Cd2HgSe3 in I-4m2 was studied in DFT (PBEsol), where its Voigt–Reuss–Hill shear modulus equals 14.95 GPa, its modulus of elasticity (Hill average) equals 40.93 GPa, its elastic modulus C$_{11}$ equals 77.47 GPa, its elastic modulus C$_{12}$ equals 32.77 GPa, its elastic modulus C$_{13}$ equals 46.37 GPa and its elastic modulus C$_{33}$ equals 62.81 GPa.
NaZnAs in P4/nmm was studied in DFT (PBEsol), where its Voigt–Reuss–Hill shear modulus equals 23.66 GPa, its modulus of elasticity (Hill average) equals 59.90 GPa, its elastic modulus C$_{11}$ equals 101.4 GPa, its elastic modulus C$_{12}$ equals 15.64 GPa and its elastic modulus C$_{13}$ equals 21.67 GPa.
Within PET-OMAD-S (machine-learned potential), Li$_2$CuSb in P6$_3$/mmc is found to have a Voigt–Reuss–Hill shear modulus of 29.42 GPa, a modulus of elasticity (Hill average) of 72.43 GPa, an elastic modulus C$_{11}$ of 126.3 GPa, an elastic modulus C$_{12}$ of 43.78 GPa, an elastic modulus C$_{13}$ of 4.84 GPa and an elastic modulus C$_{33}$ of 72.94 GPa.
antiperovskite Sr$_3$NSb in Pm$\bar{3}$m (biaxial ε$_∥$ = +2.4%, (111) plane) was studied in DFT (PBEsol), where its Voigt–Reuss–Hill shear modulus equals 38.10 GPa, its modulus of elasticity (Hill average) equals 88.28 GPa, its strain energy equals 10.46 meV/atom, its mean in-plane stress (negative in compression) equals 2.539 GPa and its Voigt-Reuss-Hill Poisson ratio ν$_{VRH}$ equals 0.159.
L12 Pd$_3$Lu was studied in PET-OMAD-S (machine-learned potential), where its Voigt–Reuss–Hill shear modulus equals 72.45 GPa, its modulus of elasticity (Hill average) equals 187.8 GPa, its elastic modulus C$_{11}$ equals 209.9 GPa, its elastic modulus C$_{12}$ equals 124.8 GPa, its elastic modulus C$_{44}$ equals 103.4 GPa and its Voigt-Reuss-Hill Poisson ratio ν$_{VRH}$ equals 0.296.
TiSiC$_2$ in P$\bar{4}$m2 was studied in PET-MAD-S 1.6 (machine-learned potential), where its Voigt–Reuss–Hill shear modulus equals 81.90 GPa, its modulus of elasticity (Hill average) equals 214.8 GPa, its elastic modulus C$_{11}$ equals 359.4 GPa, its elastic modulus C$_{12}$ equals 71.21 GPa, its elastic modulus C$_{13}$ equals 142.1 GPa and its elastic modulus C$_{33}$ equals 276.3 GPa.
AlBAs2 in R3m was studied in PET-OMAD-S (machine-learned potential), where its Voigt–Reuss–Hill shear modulus equals 49.48 GPa, its modulus of elasticity (Hill average) equals 124.4 GPa, its elastic modulus C$_{11}$ equals 143.2 GPa, its elastic modulus C$_{12}$ equals 44.66 GPa, its elastic modulus C$_{13}$ equals 49.60 GPa and its elastic modulus C$_{33}$ equals 206.9 GPa.
Within PET-OMat-S (machine-learned potential), Hf$_2$Li in I4/mmm is found to have a Voigt–Reuss–Hill shear modulus of 28.73 GPa, a modulus of elasticity (Hill average) of 70.22 GPa, an elastic modulus C$_{11}$ of 132.9 GPa, an elastic modulus C$_{12}$ of 35.61 GPa, an elastic modulus C$_{13}$ of 33.46 GPa and an elastic modulus C$_{33}$ of 29.13 GPa.
fluorite calcium fluoride was studied in DFT-LDA, where its Voigt–Reuss–Hill shear modulus equals 47.51 GPa, its modulus of elasticity (Hill average) equals 123.3 GPa, its elastic modulus C$_{11}$ equals 186.2 GPa, its elastic modulus C$_{12}$ equals 59.53 GPa and its elastic modulus C$_{44}$ equals 39.13 GPa. Experiment gives it a shear modulus of 42 GPa (polycrystal), a Young's modulus of 111 GPa (polycrystal, coarse-grained), a C11 of 164.4 GPa (single crystal, 293 K, ultrasonic), a C12 of 43.98 GPa (single crystal, 298 K) and a C44 of 33.92 GPa (single crystal).
HfSiC$_2$ in P$\bar{4}$m2 was studied in DFT (PBEsol), where its Voigt–Reuss–Hill shear modulus equals 37.32 GPa, its modulus of elasticity (Hill average) equals 104.6 GPa, its elastic modulus C$_{11}$ equals 323.0 GPa, its elastic modulus C$_{12}$ equals 64.24 GPa, its elastic modulus C$_{13}$ equals 133.9 GPa and its elastic modulus C$_{33}$ equals 278.8 GPa.
Within PET-OMat-S+D3(BJ) (machine-learned potential), Sc$_4$C$_3$ in R$\bar{3}$m is found to have a Voigt–Reuss–Hill shear modulus of 38.87 GPa, a modulus of elasticity (Hill average) of 105.4 GPa, an elastic modulus C$_{11}$ of 172.0 GPa, an elastic modulus C$_{12}$ of 112.5 GPa, an elastic modulus C$_{13}$ of 86.44 GPa and an elastic modulus C$_{33}$ of 179.3 GPa.
Within DFT (PBEsol), GeSiO$_4$ in I$\bar{4}$ is found to have a Voigt–Reuss–Hill shear modulus of 23.15 GPa, a modulus of elasticity (Hill average) of 53.59 GPa, an elastic modulus C$_{11}$ of 68.20 GPa, an elastic modulus C$_{12}$ of -17.59 GPa and an elastic modulus C$_{13}$ of 20.35 GPa.
Within MACE-MPA-0 (machine-learned potential), LaYCu$_2$O$_4$ in P2/m is found to have a Voigt–Reuss–Hill shear modulus of 35.58 GPa, a modulus of elasticity (Hill average) of 96.32 GPa, a largest normal-mode wavenumber at the simulation cell's Brillouin-zone center of 626.9 cm-1, a Voigt-Reuss-Hill Poisson ratio ν$_{VRH}$ of 0.353, a polycrystalline longitudinal sound velocity of 5.559 km/s and a transverse sound velocity v$_t$ of the polycrystalline aggregate of 2.646 km/s.
cubic gallium antimonide (biaxial ε$_∥$ = +1%, (001) plane) was studied in DFT (PBEsol), where its Voigt–Reuss–Hill shear modulus equals 30.84 GPa, its modulus of elasticity (Hill average) equals 76.47 GPa, its strain energy equals 1.119 meV/atom, its mean in-plane stress (negative in compression) equals 0.813 GPa, its Voigt-Reuss-Hill Poisson ratio ν$_{VRH}$ equals 0.240 and its polycrystalline longitudinal sound velocity equals 4.040 km/s. Experimentally, unstrained GaSb (F-43m) has a shear modulus of 34.2 GPa (isotropic average of measured elastic constants) and a longitudinal speed of sound of 4.3 km/s. Experimentally, unstrained GaSb (cubic, F-43m) has a Young's modulus of 76 GPa (298 K). Experimentally, unstrained GaSb (sphalerite, F-43m) has a Poisson's ratio of 0.3.
Within PET-OMAD-S (machine-learned potential), Mg$_4$Ag$_4$Sb$_3$As in P$\bar{4}$3m is found to have a Voigt–Reuss–Hill shear modulus of 11.42 GPa, a modulus of elasticity (Hill average) of 32.36 GPa, a largest normal-mode wavenumber at the simulation cell's Brillouin-zone center of 211.7 cm-1, a mixing enthalpy with respect to F$\bar{4}$3m MgAgSb and F$\bar{4}$3m MgAgAs of 6.580 meV/atom, a Voigt-Reuss-Hill Poisson ratio ν$_{VRH}$ of 0.417 and a polycrystalline longitudinal sound velocity of 3.619 km/s.
Within DFT (PBEsol), 3C-silicon carbide (2 GPa) is found to have a Voigt–Reuss–Hill shear modulus of 188.8 GPa, a modulus of elasticity (Hill average) of 444.7 GPa, an elastic modulus C$_{11}$ of 398.2 GPa, an elastic modulus C$_{12}$ of 145.5 GPa and an elastic modulus C$_{44}$ of 247.3 GPa. In experiments on SiC (3C, F-43m) at ambient pressure, the C11 is 395 GPa (single crystal) and the C44 is 251 GPa (Brillouin spectroscopy). In experiments on SiC (F-43m) at ambient pressure, the Young's modulus is 414 GPa (polycrystal, chemically vapor deposited, fully dense). In experiments on SiC (zinc blende (3C, beta), F-43m) at ambient pressure, the shear modulus is 192 GPa (quoted earlier experiment). In experiments on SiC (β, F-43m) at ambient pressure, the C12 is 142 GPa (single crystal, 298 K).
Within DFT-LDA, NaCl-type rubidium iodide is found to have a Voigt–Reuss–Hill shear modulus of 6.28 GPa, a modulus of elasticity (Hill average) of 16.52 GPa, an elastic modulus C$_{11}$ of 38.00 GPa, an elastic modulus C$_{12}$ of 3.19 GPa and an elastic modulus C$_{44}$ of 2.65 GPa. Experiment gives it a shear modulus of 5.03 GPa (NaCl structure, polycrystal, 298 K, Voigt-Reuss-Hill average of single-crystal constants, from single-crystal elastic constants), a Young's modulus of 13.04 GPa (NaCl structure, polycrystal, 298 K, Voigt-Reuss-Hill average of single-crystal constants, from single-crystal elastic constants), a C11 of 25.6 GPa (single crystal, 298 K, adiabatic), a C12 of 3.7 GPa (295 K) and a C44 of 2.78 GPa (on a single crystal).
Within DFT (PBEsol), rock-salt strontium oxide is found to have a Voigt–Reuss–Hill shear modulus of 59.45 GPa, a modulus of elasticity (Hill average) of 147.2 GPa, an elastic modulus C$_{11}$ of 185.6 GPa, an elastic modulus C$_{12}$ of 47.91 GPa and an elastic modulus C$_{44}$ of 53.90 GPa. In the lab, it shows a shear modulus of 59 GPa (cubic, 293 K, polycrystal average from single-crystal data), a Young's modulus of 146.9 GPa (240 K, Hill average of single-crystal elastic constants), a C11 of 160.1 GPa (cubic, single crystal, 300 K), a C12 of 43.5 GPa (cubic, single crystal, 300 K) and a C44 of 56 GPa.
Within PET-OMAD-S (machine-learned potential), CuPt-ordered InAlP$_2$ is found to have a Voigt–Reuss–Hill shear modulus of 33.89 GPa, a modulus of elasticity (Hill average) of 88.07 GPa, an elastic modulus C$_{11}$ of 124.9 GPa, an elastic modulus C$_{12}$ of 50.21 GPa, an elastic modulus C$_{13}$ of 42.79 GPa and an elastic modulus C$_{33}$ of 136.9 GPa.
Within PET-OMAD-S (machine-learned potential), SnZrSe$_4$ in I$\bar{4}$ is found to have a Voigt–Reuss–Hill shear modulus of 4.13 GPa, a modulus of elasticity (Hill average) of 11.01 GPa, an elastic modulus C$_{11}$ of 13.79 GPa, an elastic modulus C$_{12}$ of 8.31 GPa, an elastic modulus C$_{13}$ of 15.20 GPa and an elastic modulus C$_{33}$ of 24.56 GPa.
Within DFT-LDA, YAgO$_2$ in P6$_3$/mmc is found to have a Voigt–Reuss–Hill shear modulus of 30.64 GPa, a modulus of elasticity (Hill average) of 85.15 GPa, an elastic modulus C$_{11}$ of 190.3 GPa, an elastic modulus C$_{12}$ of 70.89 GPa and an elastic modulus C$_{13}$ of 92.99 GPa.
Within DFT (PBEsol), vacancy-ordered double perovskite cesium platinum iodide is found to have a Voigt–Reuss–Hill shear modulus of 6.02 GPa, a modulus of elasticity (Hill average) of 15.28 GPa, an elastic modulus C$_{11}$ of 16.33 GPa, an elastic modulus C$_{12}$ of 8.36 GPa and an elastic modulus C$_{44}$ of 7.94 GPa.
w-aluminum nitride (uniaxial strain ∥ [11$\bar{2}$0]: -0.75%) was studied in DFT (PBEsol), where its Voigt–Reuss–Hill shear modulus equals 119.6 GPa, its modulus of elasticity (Hill average) equals 300.3 GPa, its strain energy equals 0.605 meV/atom, its uniaxial stress (+ tensile, − compressive) equals -2.420 GPa and its Voigt-Reuss-Hill Poisson ratio ν$_{VRH}$ equals 0.256. Experiment gives unstrained AlN (P63mc) a shear modulus of 131 GPa, a Young's modulus of 340 GPa and a Poisson's ratio of 0.24 (ceramic, substrate material).
luzonite Cu$_3$AsS$_4$ was studied in r2SCAN meta-GGA, where its Voigt–Reuss–Hill shear modulus equals 35.57 GPa, its modulus of elasticity (Hill average) equals 93.25 GPa, its elastic modulus C$_{11}$ equals 111.8 GPa, its elastic modulus C$_{12}$ equals 66.77 GPa, its elastic modulus C$_{13}$ equals 67.90 GPa and its elastic modulus C$_{33}$ equals 110.4 GPa. Experimentally, Cu3AsS4 (phase not stated) has a shear modulus of 47.5 GPa (298 K, ultrasound) and a Young's modulus of 132 GPa (298 K).
RuCuAl$_4$ in I422 was studied in SevenNet-l3i5 (machine-learned potential), where its Voigt–Reuss–Hill shear modulus equals 25.38 GPa, its modulus of elasticity (Hill average) equals 70.51 GPa, its elastic modulus C$_{11}$ equals 139.7 GPa, its elastic modulus C$_{12}$ equals 117.1 GPa, its elastic modulus C$_{13}$ equals 80.79 GPa and its elastic modulus C$_{33}$ equals 128.0 GPa.
zinc-blende ZnSe in F-43m was studied in DFT (PBEsol), where its Voigt–Reuss–Hill shear modulus equals 29.10 GPa, its modulus of elasticity (Hill average) equals 76.07 GPa, its elastic modulus C$_{11}$ equals 90.04 GPa, its elastic modulus C$_{12}$ equals 53.42 GPa, its elastic modulus C$_{44}$ equals 39.71 GPa and its Voigt-Reuss-Hill Poisson ratio ν$_{VRH}$ equals 0.307. As measured, ZnSe (F-43m) has a shear modulus of 29.1 GPa, a Young's modulus of 66 GPa (single crystal), a C11 of 81 GPa (cubic, 293 K), a C12 of 48.8 GPa (cubic, 293 K), a C44 of 44.1 GPa (cubic ZnS structure) and a Poisson's ratio of 0.29.
AgBr in F-43m was studied in DFT (PBEsol), where its Voigt–Reuss–Hill shear modulus equals 3.94 GPa, its modulus of elasticity (Hill average) equals 11.42 GPa, its elastic modulus C$_{11}$ equals 39.24 GPa, its elastic modulus C$_{12}$ equals 35.53 GPa and its elastic modulus C$_{44}$ equals 6.50 GPa. Experimentally, AgBr (Fm-3m) has a shear modulus of 8.8 GPa and a Young's modulus of 24.7 GPa.
rock-salt strontium selenide in Fm$\bar{3}$m was studied in PET-OMAD-S (machine-learned potential), where its Voigt–Reuss–Hill shear modulus equals 26.73 GPa, its modulus of elasticity (Hill average) equals 65.73 GPa, its elastic modulus C$_{11}$ equals 98.92 GPa, its elastic modulus C$_{12}$ equals 11.27 GPa, its elastic modulus C$_{44}$ equals 18.98 GPa and its Voigt-Reuss-Hill Poisson ratio ν$_{VRH}$ equals 0.229.
Cs$_3$RbPd$_2$C$_4$ in Cm was studied in PET-OMAD-S (machine-learned potential), where its Voigt–Reuss–Hill shear modulus equals 11.86 GPa, its modulus of elasticity (Hill average) equals 31.68 GPa, its largest normal-mode wavenumber at the simulation cell's Brillouin-zone center equals 1817 cm-1, its mixing enthalpy with respect to P$\bar{3}$m1 Rb$_2$PdC$_2$ and P$\bar{3}$m1 Cs$_2$PdC$_2$ equals 2.358 meV/atom, its Voigt-Reuss-Hill Poisson ratio ν$_{VRH}$ equals 0.335 and its polycrystalline longitudinal sound velocity equals 3.267 km/s.
ScAlN$_2$ in P$\bar{4}$m2 (biaxial ε$_∥$ = -2.4%, (001) plane) was studied in DFT (PBEsol), where its Voigt–Reuss–Hill shear modulus equals 48.14 GPa, its modulus of elasticity (Hill average) equals 132.7 GPa, its elastic modulus C$_{11}$ equals 325.5 GPa, its elastic modulus C$_{12}$ equals 60.93 GPa and its elastic modulus C$_{13}$ equals 147.6 GPa.
hexagonal indium nitride (biaxial ε$_∥$ = -0.8%, (0001) plane) was studied in DFT (PBEsol), where its Voigt–Reuss–Hill shear modulus equals 53.46 GPa, its modulus of elasticity (Hill average) equals 142.4 GPa, its elastic modulus C$_{11}$ equals 218.6 GPa, its elastic modulus C$_{12}$ equals 112.5 GPa, its elastic modulus C$_{13}$ equals 92.30 GPa and its elastic modulus C$_{33}$ equals 237.6 GPa. Measurements on InN (P63mc) find a C11 of 225 GPa (film, grazing-incidence inelastic x-ray scattering), a C13 of 108 GPa (film, grazing-incidence inelastic x-ray scattering) and a C33 of 265 GPa (film, grazing-incidence inelastic x-ray scattering). Measurements on unstrained InN (wurtzite, P63mc) find a C12 of 104 GPa (300 K).
defect chalcopyrite cadmium indium selenide in I$\bar{4}$ was studied in DFT (PBEsol), where its Voigt–Reuss–Hill shear modulus equals 15.47 GPa, its modulus of elasticity (Hill average) equals 39.43 GPa, its elastic modulus C$_{11}$ equals 39.76 GPa, its elastic modulus C$_{12}$ equals 21.88 GPa and its elastic modulus C$_{13}$ equals 24.10 GPa.